Simulation summary

With DFT (PBE), we obtain for SrPbSn2O6 (I-42m) (uniaxial strain ε = -1% along [110]) an average transverse strain of 0.263 %.
Calculations on AgTaP2 (R-3m) with vdW-DF-C09 yield a V/N of 16.8 Å^3/atom.
Calculations on Mg2LaTaO6 (R-3) ((0001) plane strained biaxially by -1%) with DFT (PBEsol) yield a lattice parameter along the a axis of 5.511 angstrom, a cell length c of 14.38 angstrom, a calculated density of 6.117 g/cc, a nearest-neighbor distance averaged over all atoms of 2.036 angstrom, a shortest La–X distance (X in the first shell) of 2.386 angstrom and a longest La bond length in the first coordination shell of 2.386 angstrom.
Calculations on ordered NaAgSe0.5Te0.5 (P4mm) with r2SCAN+D3(BJ) yield a shear modulus (VRH average) of 17.06 GPa, a Hill Young's modulus E_H of 44.79 GPa, a c11 of 72.58 GPa, a c12 of 16.00 GPa and a c13 of 29.20 GPa.
Calculations on NiFe (I41/amd) with SevenNet-0 (machine-learned potential) yield a V/N of 11.3 Å^3/atom. Measurements on NiFe (P4/mmm) find a volume of 11.49 Å³/atom (diffraction).
With vdW-DF-cx, we obtain for K2PdC2 (P-3m1) (uniaxial strain ε = +1.2% along [0001]) a calculated smallest direct gap of 1.614 eV. In the lab, unstrained K2PdC2 (P-3m1) shows a smallest direct gap of 2.55 eV (powder, diffuse reflectance).
Calculations on ordered Cd0.5Zn0.5O (P4/mmm) with rev-vdW-DF2 yield a V/N of 12.3 Å^3/atom.
Calculations on Sc2NBr3 (Ibam) (external pressure of 3 GPa) with DFT (r2SCAN) yield a reciprocal of the direction-averaged inverse hole effective mass of 0.561 m_0.
Calculations on 2H-ScCuO2 (P63/mmc) (+2.4% biaxial strain in the (10-10) plane, other dimensions held) with PET-OMat-S+D3(BJ) (machine-learned potential) (remark: without LO-TO splitting) yield a top zone-centre optical mode of 676 1/cm.
With optB86b-vdW, we obtain for BiSbTe4 (Pmn2_1) a calculated energy band gap of 0.00 eV.
Calculations on ScPb2TaO6 (Amm2) (+2% (001) biaxial strain, out-of-plane dimension fixed) with DFT (PBE) yield a nearest-neighbor distance averaged over all atoms of 2.055 angstrom, a shortest Pb–X distance (X in the first shell) of 2.392 angstrom and a longest Pb bond length in the first coordination shell of 2.485 angstrom.
With PET-OMAD-S (machine-learned potential), we obtain for ordered ZnS0.5Se0.5 (P3m1) ((0001) plane strained biaxially by +2.4%) a V/N of 21.5 Å^3/atom.
With SevenNet-l3i5 (machine-learned potential), we obtain for Nb5MoC3N3 (P3m1) ((0001) plane strained biaxially by -0.75%) a strain energy E_s of 1.655 meV per atom and an average of the two in-plane principal stresses (tension taken as positive) of -3.258 GPa.
Calculations on monoclinic AlNbO4 (uniaxial strain ε = +1% along [100]) with RPBE yield a calculated smallest direct gap of 3.913 eV.
Calculations on Li6CSe (P-6m2) with DFT (PBEsol) yield a calculated energy band gap of 0.00 eV.
With DFT (PBEsol), we obtain for anti-CdI2-type Ti2O (external pressure of 6 GPa) a calculated energy band gap of 0.00 eV.
Calculations on InAl2P2As (I-4m2) with DFT (PBEsol) yield a c33 of 108.1 GPa, a c44 of 50.68 GPa and a reciprocal of the direction-averaged inverse hole effective mass of 0.237 m_0.
With vdW-DF2, we obtain for ordered LiCd0.5Zn0.5F3 (R3) (-1.5% (11-20) biaxial strain, out-of-plane dimension fixed) a m_e* of 0.52 m_0.
Calculations on PdNiAg2Sn4 (P-3m1) with SevenNet-l3i5 (machine-learned potential) yield a shear modulus (VRH average) of 16.28 GPa, a Hill Young's modulus E_H of 45.36 GPa, a c11 of 86.88 GPa, a c12 of 69.26 GPa, a c13 of 53.79 GPa and a c33 of 108.7 GPa.
With DFT (PBEsol), we obtain for CoAg (P6_3/mmc) a min. optical phonon freq. at Γ (imag. as negative) of 61.37 1/cm.
With PW91, we obtain for ordered Na0.75Li0.25I (P-43m) a reciprocal of the direction-averaged inverse hole effective mass of 1.387 m_0, a shear modulus (VRH average) of 2.50 GPa, a Hill Young's modulus E_H of 6.99 GPa, a c11 of 13.67 GPa and a c12 of 10.83 GPa.
Calculations on Ru2CoNiSi8 (P2/m) with DFT (PBE) yield a density of states within about 0.4 eV of the Fermi energy of 0.368 states/eV per atom.
With DFT (PBEsol), we obtain for Fe2Mo (P6_3/mmc) (remark: doubtful) a V/N of 11.7 Å^3/atom.
With DFT (PBEsol), we obtain for wurtzite AlN (P63mc) (+0.8% biaxial strain in the (11-20) plane) a min. optical phonon freq. at Γ (imag. as negative) of 232.7 1/cm.
Calculations on cinnabar-type HgTe (external pressure of 2 GPa) with DFT (PBEsol) yield a calculated energy band gap of 0.24 eV. Measurements on HgTe (phase not stated) at ambient pressure find a band gap of 0.0 eV (zero-gap material).
Calculations on Al3PAs2 (Imm2) with PET-OMat-S (machine-learned potential) (remark: without LO-TO splitting) yield a top zone-centre optical mode of 409 1/cm.
With non-SCC DFTB (tight binding), we obtain for w-BN a calculated energy band gap of 8.85 eV. Experimentally, BN (phase not stated) has a band gap of 6.4 eV (300 K, indirect).
Calculations on a 2D form of GeSSe with LAK (remark: doubtful) yield an EA of 5.40 eV.
Calculations on AuSbP2O7 (C2) with DFT (PBEsol) (remark: doubtful) yield a reciprocal of the direction-averaged inverse hole effective mass of 1.855 m_0.
With rigid-ion Morse (force field), we obtain for ordered Sn0.5Ge0.5O2 (I-4m2) (uniaxial strain ε = -1.2% along [001]) a strain energy E_s of 0.929 meV per atom and a σ (uniaxial, tension positive) of -2.150 GPa.
Calculations on ordered W0.75Mo0.25 (P2/m) with rev-vdW-DF2 yield a density of states within about 0.2 eV of the Fermi energy of 0.500 states/eV per atom and a ⟨v_F⟩ of 7.251 10⁵ m/s.
With DFT (PBE), we obtain for ordered Si0.125Ge0.875 (P-43m) (remark: without LO-TO splitting) a top zone-centre optical mode of 363 1/cm.